DFT results

Task: estimate the optB88-vdW result for cubic Rb2S.
Answer: calculated minimum direct band gap 2.25 eV

Task: estimate the vdW-DF3-opt2 result for CHf2Sn MAX phase.
Answer: average volume per atom 17 Å³ per atom

Task: estimate the r2SCAN0 result for Ba2CoO6W in Fm-3m.
Answer: calculated minimum direct band gap 4.70 eV

Task: estimate the revPBE+D3 result for orthorhombic HfO3Pb in Pbam.
Answer: static relative permittivity 93
When it is measured, the static permittivity is 90 (powder).

Q: What does revPBE give for AlNdO3 perovskite in R-3c?
A: The unit cell dimension a is 5.417 Å and the unit-cell parameter c is 13.095 Å.
As measured, it has a = 5.321, c = 12.916 Å (powder XRD).

Task: estimate the r2SCAN+D4 result for C15 LuRh2 in Fd-3m.
Answer: unit cell dimension a 7.393 Å
In the lab, LuRh2 (Fd-3m) shows a = 7.416 Å (diffraction).

Q: What does HSE06+D3 give for MgSe4SnSr in Fdd2?
A: The ΔH_f is -1.3 eV per atom.

Q: What does rVV10 give for AlRe2 in I4/mmm?
A: The unit cell dimension a is 3.022 Å and the unit-cell parameter c is 9.689 Å.
In the lab, AlRe2 (I4/mmm) shows a = 2.98, c = 9.58 Å (powder).